Calculated properties

r²SCAN run on GdBeAlO4 (Pnma) (remark: the magnetic order is undecided) finished: largest local moment = 6.83 μB, μ0M = 0.00 T, energy gain of the FM state over the most stable alternative spin configuration = 0.0 meV per magnetic atom
r²SCAN run on TaMo₇N₁₂(130) slab (Cm) finished: specific surface energy = 2.17 J m-2
r²SCAN run on YThSi₂(021) slab (Cmcm) finished: r2SCAN molecular adsorption energy of N₂ = -1.27 eV
r²SCAN run on FeCoGa₂ (P4/mmm) finished: volume per atom = 12.1 Å^3/atom
r²SCANh run on PbGe51 (R3) finished: volume per atom = 22.9 Å^3/atom
r²SCAN run on BaSrMg₄N₄(011̄4) slab (P3̄m1) finished: specific surface energy = 0.85 J m-2
optB86b-vdW run on AlSCl (P-3m1) finished: formation enthalpy = -1.40 eV/atom
the study of a molecule's splitting in DFT (r²SCAN, on a path from the gas that only a learned potential relaxed) run on MgNiTe(110) slab (F4̄3m) (remark: on (110)) finished: dissociative adsorption barrier of gas-phase H₂ (r2SCAN) = 0 eV
r²SCAN run on BaSb₂Te₄ (P6₃mc), temperature: 300, doping: 20 finished: Fermi surface complexity factor at 300 K for an electron concentration of 10²⁰ cm⁻³ = 0.3, n-type PF_best/PF_worst at 300 K and the optimal doping for the best axis = 26.5, p-type Fermi surface complexity factor Nv*K* at 10²⁰ cm⁻³ and 300 K = 0.7, ratio of the maximum p-type power factor along the best axis to the worst-axis power factor at the same carrier concentration and 300 K = 6.1
r²SCAN run on MgMnN₂ (I4̄2d) finished: formation enthalpy = -0.60 eV/atom
r²SCAN+rVV10 run on GdCuCd₇Zn₇Te₈Se₈(201) slab (Cm) finished: specific surface energy = 0.52 J m-2
r²SCAN run on Ba₂ZnTaO₆(110) slab (Fm3̄m) finished: electron work function = 6.07 eV
r²SCAN+rVV10 run on copper(II) selenide (Pbca) finished: calculated VBM–CBM gap = 0.19 eV
r²SCAN run on LiCoC₄O₄ (P4̄3m) finished: ε∞ (r2SCAN) = 2.52
r²SCAN run on HfZnGaAl (Pmmm) finished: net magnetic moment μ = 0.00 μ_B/atom
r²SCAN+rVV10 run on Na₂Sr₇O₈ (P3̄m1) finished: mass density = 4.70 g/cm3, energy above the convex hull of competing phases = 7 meV atom⁻¹, energy of cohesion = 5.02 eV/atom
r²SCAN run on SiO2 (C2/c) finished: formation enthalpy = -2.99 eV/atom; vs measured: SiO2 (α-quartz, P3121): formation enthalpy = -217.75 kcal/mol, or -3.1475 eV/atom (298 K, fluorine bomb calorimetry)
r²SCAN run on L10 iron palladium (P4/mmm) finished: largest local moment = 3.26 μB, μ0M = 1.49 T, magnitude of the spin polarisation of the Fermi-level density of states = 59 %, energy gain of the FM state over the most stable alternative spin configuration = 88 meV per magnetic atom; vs measured: ordered moment = 3.01 μB (for Fe, extrapolated from room temperature to 0 K, by neutron diffraction); FePd (L1_0, P4/mmm): saturation magnetisation = 1.382 T (298 K)
r²SCAN+U run on CaNiFeO(PO₄)₂ (Pnma) finished: volume per atom = 11.8 Å^3/atom
HSE run on olivine-type cadmium orthogermanate finished: calculated minimum direct band gap = 2.83 eV, bandgap calculated with spin–orbit coupling (SOC) = 2.83 eV, mass density = 6.21 g/cm3, energy above the convex hull of competing phases = -41 meV atom⁻¹; vs measured: band gap = 3.15 eV (powder, photoelectrolysis spectra), density = 6.4 g/cm³ (olivine, direct density measurement)
HSE run on CuMg14AlO16 (Pmmm) finished: calculated VBM–CBM gap = 2.65 eV
r²SCAN run on Hf₃SiO₈ (P4̄3m) finished: shear modulus = 99 GPa, Young's modulus = 263 GPa
r²SCAN run on MgNi₈Pt₁₉Ag₆Au₂ (P3̄m1) finished: volume per atom = 14.9 Å^3/atom
r²SCAN+rVV10 run on Li₂Ca₉Sn₃O₄ (Cmmm) finished: volume per atom = 20.8 Å^3/atom